First-principles data

| Compound | Space group | System | Theory | Remark | Result | experiment |
|---|---|---|---|---|---|---|
| VAsCl | - | freestanding sheet | r²SCAN | - | net magnetic moment 0.39 μB/atom | - |
| In2GaAlN4 | P3m1 | - | SevenNet-0+D3(BJ) (machine-learned potential) | - | volume 13.3 Å³/atom | - |
| Pb2CaTa3O9 | P4/mmm | (001) biaxial strain, ε = +1% | GGA-PBEsol | - | density of states within about 0.4 eV of the Fermi level 0.355 states/eV per atom; energy relative to the unstrained cell 3.230 meV/atom; mean in-plane stress, positive in tension 4.194 GPa | - |
| Na2La2Zr3O10 | I4/mmm | with the lattice vectors of Na2La2Ti3O10 | GGA-PBEsol | doubtful | hole mass (harmonic mean over directions) 1.240 m_e | - |
| RbTl2Bi | Fm-3m | - | PW91 | - | density of states within about 0.2 eV of the Fermi level 0.181 states/eV per atom; mean Fermi velocity 5.644 10⁵ m/s | - |
| Sc2Ge2Te5 | P-3m1 | - | vdW-DF-cx | - | hole mass (harmonic mean over directions) 0.709 m_e | - |
| Li4Rh2ZnPb | R3m | - | LAK | - | density of states within about 0.2 eV of the Fermi level 0.295 states/eV per atom | - |
| hcp Ni | P63/mmc | - | r²SCAN | - | volume 10.6 Å³/atom | Ni (Fm-3m): volume 10.94 Å³/atom (diffraction) |
| NbZrS2Te2 | - | freestanding sheet, +2.4% in-plane biaxial strain | r²SCAN+rVV10 | - | work function 4.96 eV | - |
| NaLiI6O16 | P-4 | (100) biaxial strain, ε = -1.6% | GGA-PBE | doubtful: the cells may differ in a second way, such as a distortion that only some of them made, so their differences needn't come from the stated change | hole mass (harmonic mean over directions) 3.421 m_e; energy relative to the unstrained cell -0.268 meV/atom; mean in-plane stress, positive in tension -0.563 GPa | - |
| Ga6Te3Se2S | - | freestanding sheet, +2% in-plane biaxial strain | LDA | doubtful | electron affinity 4.53 eV | - |
| RhCu2Al6 | I4/mmm | at p = 3 GPa | r²SCAN | - | density of states within about 0.2 eV of the Fermi level 0.314 states/eV per atom | - |
| In2AlN3 | P3m1 | - | HSE | - | calculated smallest direct gap 1.141 eV | - |
| δ-AuSn | P63/mmc | - | PBE+D3 | - | formation energy -0.14 eV/atom | formation enthalpy -30.5 kJ/mol (at 273 K, by metal solution calorimetry) |
| Lu2Zn17 | R-3m | - | GGA-PBE | - | volume 15.9 Å³/atom | volume 15.85 Å³/atom (diffraction) |
| TiPtPd2Si4 | Pm | ε_[010] = -1%, uniaxial | GGA-PBEsol | - | density of states within about 0.2 eV of the Fermi level 0.555 states/eV per atom; energy relative to the unstrained cell 0.346 meV/atom; uniaxial stress, positive in tension -0.726 GPa | - |